Task: estimate the MS2 result for orthorhombic lithium gallium selenide.
Answer: ΔEf -0.96 eV per atom

Task: estimate the vdW-DF3-opt2 result for Pb3Sc5 (P63/mcm).
Answer: ΔEf -0.51 eV per atom
In the lab, it shows a formation enthalpy of -490 kJ/mol (give or take 0.03, by direct synthesis calorimetry).

Q: What does HSE give for eulytite (bismuth orthosilicate)?
A: The ΔEf is -2.04 eV per atom.

Task: estimate the BEEF-vdW result for B2 cesium iodide.
Answer: ΔEf -1.61 eV per atom
Experimentally, CsI (Pm-3m) has a formation enthalpy of -83.9 kcal/mol (298 K).

Q: What does PBE+D3 give for FeSiO3 (Pbca) (remark: D3 may have made this false; it relaxed far from the starting structure)?
A: The ΔEf is -2.06 eV per atom.
As measured, it has a formation enthalpy of -1194.4 kJ/mol (ferrosilite, 298.15 K).

Q: What does HSEsol give for Pb2RbBr5 (I4/mcm)?
A: The ΔEf is -1.24 eV per atom.

Task: estimate the r²SCAN+D3 result for VAgCs2S4 (Fddd).
Answer: ΔEf -1.15 eV per atom

Q: What does revTPSS give for α-Ta5Si3 (I4/mcm)?
A: The ΔEf is -0.71 eV per atom.
In the lab, it shows a formation enthalpy of -334.9 kJ/mol.

Q: What does GGA-PBEsol give for C40 chromium disilicide (P6222)?
A: The ΔEf is -0.47 eV per atom.
In experiments on CrSi2 (P6222), the formation enthalpy is -83.7 kJ/mol (298 K, Knudsen effusion mass spectrometry).

Q: What does AM05 give for rock-salt RbI (Fm-3m)?
A: The ΔEf is -1.48 eV per atom.
In experiments on it, the formation enthalpy is -330 kJ/mol, or -1.7 eV/atom (298 K, thermochemical table).

Q: What does r²SCANh give for half-Heusler NiDySb?
A: The ΔEf is -1.08 eV per atom.

Q: What does HSE give for green phase CuDy2BaO5?
A: The ΔEf is -2.84 eV per atom.

Task: estimate the r²SCAN, corrected for spin-orbit coupling result for SnBa2CsS4Cl (P21/c).
Answer: ΔEf -1.83 eV per atom

Task: estimate the rev-vdW-DF2 result for Co2FeGa (Fm-3m).
Answer: ΔEf -0.21 eV per atom
Experimentally, Co2FeGa (Fm-3m) has a formation enthalpy of -103 kJ/mol (give or take 0.027, at 298 K, by direct synthesis calorimetry).

Task: estimate the revTPSS result for Ag3Ba4Ge20 (Pm-3n).
Answer: ΔEf -0.31 eV per atom

Q: What does BEEF-vdW give for In2Ag2GeSe6 (Cc)?
A: The ΔEf is -0.37 eV per atom.

Task: estimate the GGA-PBE result for L12 Pd3La.
Answer: ΔEf -0.80 eV per atom

Task: estimate the vdW-DF3-opt2 result for antifluorite rubidium sulfide (Fm-3m).
Answer: ΔEf -1.10 eV per atom
When Rb2S (Fm-3m) is measured, the formation enthalpy is -362 kJ/mol (298 K, thermochemical tables).

Task: estimate the PBE+D3 result for Sr2Si5N8 (Pmn21).
Answer: ΔEf -1.29 eV per atom

Q: What does HSE give for Al3Pt2 (P-3m1)?
A: The ΔEf is -1.16 eV per atom.
When Al3Pt2 (P-3m1) is measured, the formation enthalpy is -475 kJ/mol (quoted from the de Boer and Pretorius compilations).

Q: What does revPBE+D3 give for sphalerite zinc selenide?
A: The ΔEf is -0.62 eV per atom.
Experiment gives it a formation enthalpy of -163 kJ/mol, or -0.8447 eV/atom (298 K).

Task: estimate the r²SCAN+rVV10 result for TiBr4 (Pa-3).
Answer: ΔEf -1.33 eV per atom
As measured, it has a formation enthalpy of -616.7 kJ/mol (298 K).

Task: estimate the r²SCAN0 result for PrAlO3 (praseodymium aluminate) (R-3c).
Answer: ΔEf -3.65 eV per atom

Q: What does GGA-PBEsol give for Nb2CAs MAX phase (P63/mmc)?
A: The ΔEf is -0.74 eV per atom.

Q: What does vdW-DF2 give for YbKSiS4 (P21)?
A: The ΔEf is -1.36 eV per atom.

Task: estimate the r²SCAN result for Ba3MgNb2O9 (P-3m1).
Answer: ΔEf -3.21 eV per atom

Task: estimate the r²SCAN+D3 result for HgF2 (mercuric fluoride) (Fm-3m).
Answer: ΔEf -1.63 eV per atom
Experimentally, it has a formation enthalpy of -405 kJ/mol (298 K).

Task: estimate the r²SCAN-L result for chalcopyrite-type zinc germanium phosphide.
Answer: ΔEf -0.27 eV per atom
When it is measured, the formation enthalpy is -96.7 kJ/mol.

Q: What does PET-OMat (a learned potential that was trained on PBE), at its own relaxed structure and not DFT's give for phenacite-type germanium nitride?
A: The ΔEf is -0.04 eV per atom.
In the lab, Ge3N4 (phase not stated) shows a formation enthalpy of -65.3 kJ/mol (298 K).

Q: What does r²SCAN give for omeiite (OsAs2) (Pnnm)?
A: The ΔEf is -0.30 eV per atom.

Q: What does RPBE give for CoBr2 (cobalt(II) bromide) (P-3m1)?
A: The ΔEf is -0.33 eV per atom.
In experiments on CoBr2 (P-3m1), the formation enthalpy is -220.9 kJ/mol, or -0.7632 eV/atom (C6, 298 K).

Task: estimate the rVV10 result for Au2Nb (P6/mmm).
Answer: ΔEf -0.11 eV per atom